Au (gold) (Fm-3m) was studied in GGA-PBEsol, where its density of states within about 0.2 eV of the Fermi level equals 0.283 states/eV per atom, its mean Fermi velocity equals 13.40 10⁵ m/s, its shear modulus (Hill average) equals 24.47 GPa, its Young's modulus (Hill average) equals 70.16 GPa, its elastic constant C12 equals 167.4 GPa and its elastic constant C44 equals 36.35 GPa. In the lab, it shows a shear modulus of 27 GPa, a Young's modulus of 77 GPa (293 K), a C12 of 157 GPa (single crystal, 298 K, adiabatic) and a C44 of 42 GPa (fcc, 298 K).
MoSnZr2Te8 (P2/m) was studied in GGA-PBEsol (remark: not the ground state; doubtful: it includes the strain energy of another functional's geometry), where its formation energy equals -0.43 eV per atom.
Within LAK, SbNb2VO10 (Pm) (remark: doubtful: it includes the strain energy of another functional's geometry) is found to have a formation energy of -2.48 eV per atom.
Cs2Au2I3Cl3 (Fmm2) was studied in GGA-PBE (remark: doubtful), where its hole mass (harmonic mean over directions) equals 1.316 m_e.
MgSe (magnesium selenide) (F-43m) (in the unit cell of MgS) was studied in HSE06@PBE, where its calculated smallest direct gap equals 4.183 eV. Measurements on unstrained MgSe (zinc blende, F-43m) find a band gap of 4.05 eV (300 K).
Within PBE+D3(BJ), MoSSe (P63mc) (uniaxial [1-100] strain of +1.6%) is found to have a mean transverse strain of -0.287 %.
Within CHGNet 0.3.0 (machine-learned potential), MAX-phase GaV2N (uniaxial [0001] strain of +2%) is found to have a volume of 11.8 Å³ per atom.
NiPtSi4 (R-3m) was studied in GGA-PBE, where its volume equals 15.0 Å³ per atom.
Zr2CN (P3m1) was studied in GGA-PBE, where its volume equals 12.6 Å³ per atom.
FeB-type NiY ((001)-plane biaxial strain: -0.8%) was studied in GGA-PBEsol, where its longest distance from Y to its first shell of neighbours equals 2.950 Å and its strain normal to the (001) plane equals 0.993 %.
Within GGA-PBE, Cs2Au2Br5Cl (Fmm2) is found to have a formation energy of -1.01 eV per atom.
NbTi (Cmmm) (+3% (010) biaxial strain, out-of-plane dimension fixed) was studied in GGA-PBE, where its density of states within about 0.2 eV of the Fermi level equals 1.871 states/eV per atom, its mean Fermi velocity equals 3.324 10⁵ m/s, its energy relative to the unstrained cell equals 25.28 meV/atom and its mean in-plane stress, positive in tension equals 7.858 GPa.
HfZr2TiO8 (I-42m) (+1.5% uniaxial strain along [110]) was studied in r2SCAN meta-GGA, where its lattice constant a equals 5.031 Å, its lattice constant c equals 10.40 Å, its density equals 6.772 g/cm³, its mean distance to the nearest neighbour equals 1.980 Å, its shortest distance from Ti to its first shell of neighbours equals 1.844 Å and its longest distance from Ti to its first shell of neighbours equals 1.877 Å.
Within GW (G0W0@PBE), cubic cesium lead bromide is found to have a calculated band gap of 2.50 eV.
Within GGA-PBE, MoWTa (Fmm2) (uniaxial [100] strain of +1.5%) is found to have a lattice constant a of 3.259 Å, a lattice constant b of 4.568 Å, a lattice constant c of 13.50 Å, a density of 15.23 g/cm³, a mean distance to the nearest neighbour of 2.749 Å and a shortest distance from Mo to its first shell of neighbours of 2.724 Å.
Within DFT-LDA, L12 LaSn3 (Pm-3m) (remark: doubtful) is found to have a density of states within about 0.2 eV of the Fermi level of 0.601 states/eV per atom.
Within GFN1-xTB (tight binding), ordered Ge0.125Si0.875 (R3) ((0001)-plane biaxial strain: -4.5%) is found to have a density of states within about 0.2 eV of the Fermi level of 0.205 states/eV per atom, an energy relative to the unstrained cell of 39.51 meV/atom and a mean in-plane stress, positive in tension of -7.147 GPa.
ZnCdPbO3 (P4mm) (at 3 GPa) was studied in r2SCAN+rVV10, where its density of states within about 0.4 eV of the Fermi level equals 0.042 states/eV per atom.
Within GGA-PBEsol, ordered HgSe0.5Te0.5 (P3m1) (uniaxial [11-20] strain of +2.4%) is found to have an energy relative to the unstrained cell of 1.848 meV/atom and a uniaxial stress, positive in tension of 0.799 GPa.
CoPt2Si6 (I4/mmm) was studied in GGA-PBE, where its elastic constant C33 equals 223.4 GPa and its elastic constant C44 equals 50.06 GPa.
Within rigid-ion Morse (force field), MgNi2O3 (P-3m1) is found to have a bulk modulus of 185 GPa.
Within PBE0, LiMnO2 (lithium manganese(III) oxide) (P2/c) (at a pressure of 2 GPa) is found to have a net magnetic moment of 0.00 μB per atom.
zinc-blende SnC (F-43m) was studied in PET-OMat-S (machine-learned potential), where its volume equals 16.4 Å³ per atom.
Within PET-OMat-S (machine-learned potential), NiMnFe (Fmm2) (uniaxial [100] strain of -1%) is found to have an energy relative to the unstrained cell of 0.274 meV/atom and a uniaxial stress, positive in tension of -0.722 GPa.